DFT results

compound	symmetry	system	lab value	theory	remark	theoretical band gap E<sub>g</sub> [eV]
Ga<sub>4</sub>Sb<sub>3</sub>P	P-43m	-1.5% uniaxial deformation along [111]	-	HISS	-	0.71
Fr2Ag5AuS4	C2/m	-	-	HSE06	-	2.79
CuAsTe	Pmn2<sub>1</sub>	-	-	r²SCAN	-	0.00
MgPt<sub>2</sub>In	P4/mmm	-	-	WC	-	0.00
YCo<sub>2</sub>SiP	I4mm	-	-	PBEsol+DMFT	-	0.00
wurtzite AlP	P63mc	+1.6% biaxial strain in the (0001) plane, other dimensions held	unstrained AlP (zincblende, F-43m): band gap 2.41 eV (300 K, indirect)	GLLB-SC	-	3.30
Ta<sub>4</sub>W	R-3m	-4.5% uniaxial deformation along [11-20]	-	r2SCAN+SOC	-	0.00
Ga<sub>2</sub>AlB<sub>2</sub>As<sub>5</sub>	R3m	-	-	HSE06	-	0.89
HPbSeCl	C2/m	-1.5% biaxial strain in the (001) plane	-	DD-r2SCANH+SOC	-	2.73
Pb<sub>3</sub>Sn<sub>3</sub>S<sub>4</sub>Se<sub>2</sub>	P3m1	+2% uniaxial deformation along [0001]	-	LDA	doubtful: the k-points may have missed a band edge, or a crossing of bands	0.35
LaSc<sub>5</sub>O<sub>9</sub>	Cm	ε = -2.4% along [010], all other strain components zero	-	CAM-B3LYP+SOC	-	7.86
Ta4Mo	P-1	-	-	HSE06	-	0.00
Rb<sub>2</sub>NaLiSe<sub>2</sub>	P-4m2	in the Cs<sub>2</sub>NaLiSe<sub>2</sub> lattice	-	M11	-	7.02
CsKNaSb	P-3m1	-	-	HSE06	-	0.97
GaAlNP	P3m1	+4.5% uniaxial deformation along [0001]	-	HSE03	-	0.00
Al<sub>2</sub>In<sub>2</sub>N<sub>2</sub>PAs	Cm	-	-	HSE06	-	0.00
Sr<sub>2</sub>TlTaO<sub>6</sub>	Fm-3m	-	-	HSE06	-	4.49
HgZn<sub>4</sub>Se<sub>4</sub>Te	Imm2	-	-	DSH	-	1.72
LaPdNiZn	R3m	-	-	MS2	-	0.00
Cs<sub>2</sub>MgH<sub>4</sub>	I4/mmm	+1.6% uniaxial deformation along [100]	-	DD-RSH-CAM	-	5.14
Mg4ZnS3Se2	R3m	+0.5% biaxial strain in the (0001) plane	-	vdW-DF-cx	-	2.28
Cs<sub>2</sub>PbBr<sub>4</sub>	C2/m	(010) biaxial strain, ε = -2%	-	HSE06	-	3.58
IrPtCu2	P4mm	on the lattice of IrNiCu2	-	vdW-DF3-opt1	-	0.00
V4PtZn	P4/mmm	-	-	BEEF-vdW	-	0.00
Ba<sub>3</sub>B<sub>2</sub>Ti<sub>3</sub>O<sub>12</sub>	P-62m	(0001) biaxial strain, ε = -0.8%	-	PBEsol	-	2.25
In<sub>5</sub>AlAs<sub>6</sub>	P3m1	-0.75% uniaxial deformation along [1-100]	-	PBEsol	-	0.00
1T-PdSe2	P-3m1	+0.75% shear strain between [0001] and [1-100]	unstrained PdSe2 (layered pentagonal, Pbca): band gap 0.5 eV (optical transmission and reflection)	HSE06	-	0.00
SrAuSb	P-6m2	ε = +1.6% along [11-20], all other strain components zero	-	r²SCAN	-	0.00
Ti<sub>4</sub>Fe	I4/m	(001) biaxial strain, ε = -0.8%	-	r²SCAN	-	0.00
RbAu<sub>3</sub>Si	R3m	(11-20) biaxial strain, ε = +1.5%	-	optB88-vdW	-	0.00
MoVTe<sub>4</sub>	P-6m2	-1.5% uniaxial deformation along [1-100]	-	B3LYP	doubtful	0.99
HfTiSe<sub>4</sub>	P2<sub>1</sub>	-	-	HSE06	-	0.77